DFT results

hexagonal In3AuAl3Ge2 (space group P-62m) by HSE06 (remark: doubtful) => electronic density of states near the Fermi level (within about 0.2 eV) 0.315 states/eV per atom
rhombohedral HgBe4Se2Te3 (space group R3m) by r2SCAN => enthalpy of formation -0.44 eV/atom
monoclinic V2Au (space group C2/m), biaxially strained by -0.5% in the (100) plane by SevenNet-0 (machine-learned potential) => V/N 14.8 Å^3/atom
monoclinic ordered KTa0.5Nb0.5O3 (space group Cm), [001] axis strained by +2%, remaining dimensions unchanged by DD-r2SCANH => calculated band gap Eg 4.19 eV [lab value: unstrained KTa0.5Nb0.5O3 (alloy): band gap 3.6 eV]
orthorhombic AgAlS2 (space group Pna21) by r2SCAN => CBM effective mass 0.24 mₑ
orthorhombic Fe2BiSbO8 (space group Immm) by HSE12s => largest atomic spin magnetic moment 2.673 Bohr magnetons
rhombohedral BaNa6Sb (space group R-3m) by LAK (remark: doubtful: it includes the strain energy of another functional's geometry) => enthalpy of formation -0.15 eV/atom
triclinic C30H36Br2N2O4 (space group P-1), under an applied pressure of 0.5 GPa by HISS => calculated minimum direct band gap 2.846 eV
AcRuCoO6 (space group P312) by PBEsol => electronic density of states near the Fermi level (within about 0.2 eV) 0.499 states/eV per atom, DOS spin polarization near EF 62.20 %, largest atomic spin magnetic moment 1.245 Bohr magnetons
tetragonal RbPb2F5 (space group I4/mmm) by rev-vdW-DF2 => C33 31.71 GPa, C44 7.45 GPa, Voigt-Reuss-Hill Poisson ratio ν_VRH 0.283, longitudinal wave speed cL in a polycrystal 2.721 km/s, transverse elastic wave velocity in the polycrystal 1.498 km/s, elastic Debye temperature θD 187.4 K
hexagonal ordered Mg0.5Hg0.5Se (space group P-6m2) by PBEsol => electronic density of states near the Fermi level (within about 0.2 eV) 0.103 states/eV per atom, Hill shear modulus 12.75 GPa, modulus of elasticity (Hill average) 35.42 GPa, C11 76.11 GPa, C12 59.72 GPa, C13 37.00 GPa
thortveitite-type In2Si2O7, [001] axis strained uniaxially by +1% by PBEsol => V/N 12.1 Å^3/atom [lab value: unstrained In2Si2O7 (C2/m): volume 11.89 Å³/atom (300 K, diffraction)]
Sc3Ag2In (space group P4/mmm) by r2SCAN-L => electronic density of states near the Fermi level (within about 0.2 eV) 0.837 states/eV per atom
trigonal CsZnIrCl6 (space group P312) by LDA (remark: doubtful: it includes the strain energy of another functional's geometry) => enthalpy of formation -1.26 eV/atom
trigonal Ba3SrFe2Se9 (space group P3m1) by HSE12s (remark: not the ground state) => V/N 29.7 Å^3/atom
monoclinic Mg2MnCl6 (space group C2/m), FM ordering by rev-vdW-DF2 => V/N 22.1 Å^3/atom